| crystal | symmetry | theory | result | observed |
|---|---|---|---|---|
| rhombohedral NpAm₆O₁₂ | No. 148 | r2SCAN+U | mean Bader basin volume (Np) 15.8 Å³; mean Bader basin volume (Am) 17.5 Å³; mean Bader basin volume (O) 13.8 Å³ | - |
| rhombohedral V₂GeC | No. 160 | r²SCAN | shear modulus 111 GPa; Young's modulus 281 GPa; Poisson ratio 0.27; density 6.62 g/cm³; hydrostatic bulk modulus 201 GPa; universal anisotropy index 0.41 | V2GeC (MAX phase, P63/mmc): bulk modulus 165 GPa; V2GeC (P63/mmc): density 6.49 g/cm³ (theoretical density from lattice parameters) |
| tetragonal EuIrAl₄Si₂ | No. 123 | r²SCAN | net moment 0.0 μB per atom | saturation moment per atom 0.875 μB (tetragonal ordered KCu4S3-type, single crystal, 2 K, isothermal magnetization) |
| RbCu2H3Se2O10 | C2/m | r²SCAN | electron density of states mass 16 m_e; effective density of conduction states at 300 K 1.6e+21 per cm³; distance to the next conduction band of its spin 1.74 eV; hole mass 6.1 m_e; hole density of states mass 6.9 m_e; effective density of valence states at 300 K 4.5e+20 per cm³ | - |